Simulation summary

DFT (PBEsol) gives cubic CuNi2Si (Fm-3m) (same cell size and shape as LiNi2Si) a near-Fermi-level density of states (DOS, window half-width ≈ 0.2 eV) of 0.490 states/eV per atom, a mean carrier speed at the Fermi energy of 6.290 10⁵ m/s and a maximum site-projected spin moment of 0.000 μB. DFT (PBEsol) gives trigonal AlBP2 (P3m1) (-0.5% biaxial strain parallel to (11-20)) (remark: doubtful: the gap is so narrow that the bands may be inverted) an orientationally averaged effective hole mass (harmonic average) of 0.410 m₀. DFT (PBE) gives NaCl-type strontium telluride a calculated min. direct gap of 2.489 eV. Measurements on it find a smallest direct gap of 3.6 eV (optical spectroscopy). DFT (r2SCAN) gives antifluorite rubidium selenide a m_e* of 0.33 m₀. DFT (r2SCAN) predicts that CsCl-type ScPd has a calculated band gap E_g of 0.0 eV. As measured, it has a band gap of 0 eV (CsCl type, a metal, no gap). DFT (PBEsol) predicts that hexagonal cadmium sulfide has a cell parameter a of 4.130 Å, a c-axis lattice parameter of 6.721 Å, a mass density of 4.833 g/cm3 and a mean nearest-neighbor separation of 2.525 Å. In experiments on it, a = 5.83 Å and the density is 4.82 g/cm³ (greenockite, hexagonal). DFT (r2SCAN) predicts that B2 MgLa ([001] axis strained uniaxially by +1%) (remark: without LO-TO splitting) has a highest optical phonon frequency at Γ of 200 cm⁻¹. HSE06@PBE gives Na4Cl3F (Pm-3m) a calculated band gap E_g of 6.9 eV.